Calculated properties

Within PBEsol, AuNiSe2 (Amm2) is found to have a volume per atom of 20.7 Å³/atom. WCu (P4/mmm) (-3% biaxial strain in the (001) plane, other dimensions held) was studied in PBE, where its near-Fermi-level density of states (DOS, window half-width ≈ 0.2 eV) equals 0.691 states/eV per atom, its avg. Fermi velocity vF equals 5.538 10⁵ m/s and its strain energy per atom equals 49.58 meV per atom. BaSnTi2O6 (Amm2) was studied in WC, where its S-wave velocity of the polycrystalline material equals 3.222 km s⁻¹ and its Debye temperature derived from elastic moduli equals 454.1 K. B3 MgSe was studied in PBE, where its theoretical band gap equals 2.55 eV. In the lab, it shows a band gap of 4.05 eV (zinc blende, 300 K). CuGaSeTe (Cc) (+2% biaxial strain in the (100) plane) was studied in PBE, where its strain energy per atom equals 6.588 meV per atom and its mean in-plane stress (negative in compression) equals 2.069 GPa. Within PBEsol, Ti4PtNi3Si4 (Pm) (+1.2% biaxial strain in the (001) plane) is found to have a strain energy per atom of 4.069 meV per atom and a mean in-plane stress (negative in compression) of 4.022 GPa. Within PET-OMat-S (machine-learned potential), Ge3N2P2 (P21/m) is found to have a modulus of rigidity (Hill average) of 44.10 GPa and an E_VRH of 110.8 GPa. Within LDA, K2TaVO6 (P4mm) (remark: doubtful) is found to have a near-Fermi-level density of states (DOS, window half-width ≈ 0.2 eV) of 0.041 states/eV per atom. Within PBE, InBSb2 (P-4m2) (remark: without LO-TO splitting) is found to have a top zone-centre optical mode of 474 cm⁻¹. CdZn3S4 (Amm2) was studied in PBE+D4 (remark: without LO-TO splitting), where its top zone-centre optical mode equals 347 cm⁻¹. ErCo8Al3 (P3m1) was studied in PBE, where its volume per atom equals 12.9 Å³/atom. Within PBE, Ga2GeSiO7 (Cm) is found to have a CBM effective mass of 0.32 m0. Within r2SCAN, MoSiC2 (P3m1) is found to have a volume per atom of 11.5 Å³/atom. Al3P2As (Pmn21) was studied in GW (G0W0 from PBE), where its theoretical band gap equals 1.97 eV. SrHfBi2Sb4 (P4/mmm) (at 2 GPa) was studied in MACE-MPA-0 (machine-learned potential), where its volume per atom equals 27.2 Å³/atom. Within PBE+D3, SiC (Pmma) is found to have an E_form of 0.51 eV atom⁻¹. Experimentally, SiC (phase not stated) has a formation enthalpy of -65.3 kJ/mol (298 K). GdMo2Co10 (Immm) was studied in PBE+U, where its E_form equals -0.02 eV atom⁻¹. Sc2Ti2O7 (Fd-3m) (on the lattice of Yb2Ti2O7) was studied in PBE0, where its theoretical minimum direct energy gap equals 4.718 eV. Te-I (-0.75% uniaxial strain along [11-20]) was studied in PBEsol, where its volume per atom equals 31.9 Å³/atom. Experiment gives unstrained Te (P3121) a volume of 33.94 Å³/atom (diffraction). W2MoO9 (Cmmm) (+2.4% biaxial strain in the (001) plane) was studied in SevenNet-l3i5 (machine-learned potential), where its strain energy per atom equals 22.05 meV per atom and its mean in-plane stress (negative in compression) equals 9.029 GPa. HfZrO4 (P21/m) (-1% biaxial strain in the (010) plane) was studied in PBE, where its strain energy per atom equals 2.127 meV per atom and its mean in-plane stress (negative in compression) equals -2.761 GPa. La2FeAlO6 (R-3) (-1.6% biaxial strain in the (0001) plane) was studied in PBEsol, where its perpendicular strain ε⊥ along the (0001) normal equals 1.225 %. Within PBE, PtAgCuCo (Pmmm) is found to have a ρ of 12.35 g/cc, a mean nearest-neighbor separation of 2.641 Å, a cell parameter a of 3.433 Å, a cell parameter along the b axis of 4.014 Å, a c lattice constant of 4.151 Å and an average of the 12 shortest interatomic distances from the Co site of 2.740 Å. Within PBEsol, ZrS2 (P42/nmc) is found to have a minimum optical phonon frequency ω_min at the Γ point (imaginary modes negative) of -47.73 cm⁻¹.